{"compound": "orthorhombic CaZrO3", "method": "optB88-vdW", "elastic tensor component C33 [GPa]": 257, "elastic tensor component C44 [GPa]": 80.5, "elastic tensor component C66 [GPa]": 91.6}
{"compound": "orthorhombic CuFe2S3", "method": "HSE", "elastic tensor component C33 [GPa]": 102, "elastic tensor component C44 [GPa]": 23.2, "elastic tensor component C66 [GPa]": 18.3}
{"compound": "chalcopyrite ZnSnAs2", "space_group": "I-42d", "method": "SCAN", "elastic tensor component C33 [GPa]": 95.3, "elastic tensor component C44 [GPa]": 46.7, "elastic tensor component C66 [GPa]": 46.3}
{"compound": "AlB2-type MgB2", "method": "vdW-DF2", "elastic tensor component C33 [GPa]": 263, "elastic tensor component C44 [GPa]": 55.6, "elastic tensor component C66 [GPa]": 177}
{"compound": "YLF (LiYF4)", "method": "RPBE", "elastic tensor component C33 [GPa]": 130, "elastic tensor component C44 [GPa]": 32.9, "elastic tensor component C66 [GPa]": 23.7, "lab value": "C33 = 156 GPa (single crystal), C44 = 40.9 GPa (single crystal), C66 = 17.7 GPa (single crystal)"}
{"compound": "B2 TlCl", "method": "revTPSS", "elastic tensor component C33 [GPa]": 44.8, "elastic tensor component C44 [GPa]": 11.8, "elastic tensor component C66 [GPa]": 11.8, "lab value": "C44 = 7.69 GPa (cubic, single crystal, 298 K)"}
{"compound": "pyrochlore Y2Ti2O7", "method": "GGA-PBE", "elastic tensor component C33 [GPa]": 332, "elastic tensor component C44 [GPa]": 92.7, "elastic tensor component C66 [GPa]": 92.7, "lab value": "C44 = 97.2 GPa (at room temperature, by resonant ultrasound spectroscopy, on a single crystal)"}
{"compound": "KCl", "method": "r2SCAN0", "elastic tensor component C33 [GPa]": 45.3, "elastic tensor component C44 [GPa]": 6.7, "elastic tensor component C66 [GPa]": 6.7, "lab value": "C44 = 6.2 GPa (rock-salt, single crystal, 293 K)"}
{"compound": "parascandolaite (KMgF3)", "method": "revPBE+D3", "elastic tensor component C33 [GPa]": 123, "elastic tensor component C44 [GPa]": 44.8, "elastic tensor component C66 [GPa]": 44.8, "lab value": "C44 = 50 GPa (298 K, ultrasonic pulse superposition)"}
{"compound": "LaPO4", "space_group": "P21/c", "method": "BLYP", "elastic tensor component C33 [GPa]": 134, "elastic tensor component C44 [GPa]": 41.7, "elastic tensor component C66 [GPa]": 41.8}
{"compound": "ferroelectric LiNbO3", "method": "DFT-LDA", "elastic tensor component C33 [GPa]": 255, "elastic tensor component C44 [GPa]": 73.0, "elastic tensor component C66 [GPa]": 75.5, "lab value": "C33 = 231 GPa (trigonal ferroelectric, point group 3m, single crystal, 298 K, impedance spectroscopy resonance), C44 = 59.5 GPa (single crystal), C66 = 75 GPa (single crystal, constant electric field)"}
{"compound": "wurtzite BeO", "space_group": "P63mc", "method": "HSE06+D3", "elastic tensor component C33 [GPa]": 521, "elastic tensor component C44 [GPa]": 153, "elastic tensor component C66 [GPa]": 172, "lab value": "C33 = 490 GPa (from X-ray data), C44 = 152 GPa (wurtzite (bromellite), measured values adjusted to 0 K), C66 = 167 GPa (hexagonal)"}
{"compound": "Ti2AlC MAX phase", "space_group": "P63/mmc", "method": "RPBE", "elastic tensor component C33 [GPa]": 260, "elastic tensor component C44 [GPa]": 104, "elastic tensor component C66 [GPa]": 116}
{"compound": "rock salt CaTe", "space_group": "Fm-3m", "method": "optB86b-vdW", "elastic tensor component C33 [GPa]": 93.7, "elastic tensor component C44 [GPa]": 19.1, "elastic tensor component C66 [GPa]": 19.1}
{"compound": "Bi4Si3O12", "space_group": "I-43d", "method": "optB86b-vdW", "elastic tensor component C33 [GPa]": 146, "elastic tensor component C44 [GPa]": 50.0, "elastic tensor component C66 [GPa]": 50.0}
{"compound": "wurtzite ZnS", "method": "r2SCANh", "elastic tensor component C33 [GPa]": 153, "elastic tensor component C44 [GPa]": 29.9, "elastic tensor component C66 [GPa]": 34.7, "lab value": "C33 = 140.8 GPa, C44 = 28.6 GPa, C66 = 32.4 GPa"}
{"compound": "Mn2Al3Si3O11(OH)3", "space_group": "P21/m", "method": "SCAN", "elastic tensor component C33 [GPa]": 289, "elastic tensor component C44 [GPa]": 65.3, "elastic tensor component C66 [GPa]": 93.9}
{"compound": "Sr(NO3)2", "space_group": "Pa-3", "method": "AM05", "elastic tensor component C33 [GPa]": 38.4, "elastic tensor component C44 [GPa]": 15.1, "elastic tensor component C66 [GPa]": 15.1, "lab value": "C44 = 14.32 GPa (single crystal)"}
{"compound": "cubic BaSnO3", "method": "AM05", "elastic tensor component C33 [GPa]": 277, "elastic tensor component C44 [GPa]": 94.4, "elastic tensor component C66 [GPa]": 94.4}
{"compound": "MgAgAs-type ErPdSb", "method": "r2SCAN0", "elastic tensor component C33 [GPa]": 168, "elastic tensor component C44 [GPa]": 59.9, "elastic tensor component C66 [GPa]": 59.9}
{"compound": "layered LiCoO2", "space_group": "R-3m", "method": "r2SCAN+U", "elastic tensor component C33 [GPa]": 246, "elastic tensor component C44 [GPa]": 68.7, "elastic tensor component C66 [GPa]": 150}
{"compound": "AlB2-type CrB2", "space_group": "P6/mmm", "method": "MS2", "elastic tensor component C33 [GPa]": 437, "elastic tensor component C44 [GPa]": 171, "elastic tensor component C66 [GPa]": 281, "lab value": "C33 = 343.3 GPa (single crystal, 300 K, rectangular parallelepiped resonance), C44 = 143.1 GPa (single crystal, 300 K, rectangular parallelepiped resonance), C66 = 233.2 GPa (single crystal, 300 K, rectangular parallelepiped resonance)"}
{"compound": "benitoite (BaTiSi3O9)", "method": "revPBE", "elastic tensor component C33 [GPa]": 196, "elastic tensor component C44 [GPa]": 51.8, "elastic tensor component C66 [GPa]": 55.8}
{"compound": "zircon-type HoVO4", "method": "rev-vdW-DF2", "elastic tensor component C33 [GPa]": 314, "elastic tensor component C44 [GPa]": 47.0, "elastic tensor component C66 [GPa]": 18.4, "lab value": "C33 = 310.5 GPa, C44 = 48.5 GPa, C66 = 16.1 GPa"}
{"compound": "BaMn2P2", "space_group": "I4/mmm", "method": "revPBE+D3", "elastic tensor component C33 [GPa]": 127, "elastic tensor component C44 [GPa]": 61.4, "elastic tensor component C66 [GPa]": 92.7}
{"compound": "Mn2SiO4 olivine", "method": "HSE", "elastic tensor component C33 [GPa]": 252, "elastic tensor component C44 [GPa]": 51.5, "elastic tensor component C66 [GPa]": 39.9}
{"compound": "cubic KTaO3", "method": "r2SCANh", "elastic tensor component C33 [GPa]": 476, "elastic tensor component C44 [GPa]": 111, "elastic tensor component C66 [GPa]": 111, "lab value": "C44 = 107.1 GPa"}
{"compound": "perovskite YTiO3", "space_group": "Pnma", "method": "HSEsol", "elastic tensor component C33 [GPa]": 304, "elastic tensor component C44 [GPa]": 75.1, "elastic tensor component C66 [GPa]": 99.5}
{"compound": "hcp CrH", "method": "AM05", "elastic tensor component C33 [GPa]": 513, "elastic tensor component C44 [GPa]": 213, "elastic tensor component C66 [GPa]": 147}
{"compound": "skutterudite CoP3", "method": "r2SCAN+D3", "elastic tensor component C33 [GPa]": 356, "elastic tensor component C44 [GPa]": 128, "elastic tensor component C66 [GPa]": 128}
{"compound": "Cs2HgCl4", "space_group": "Pnma", "method": "r²SCAN", "elastic tensor component C33 [GPa]": 11.1, "elastic tensor component C44 [GPa]": 1.1, "elastic tensor component C66 [GPa]": 2.2}
{"compound": "zincochromite (ZnCr2O4)", "method": "HSEsol", "elastic tensor component C33 [GPa]": 302, "elastic tensor component C44 [GPa]": 99.3, "elastic tensor component C66 [GPa]": 99.3}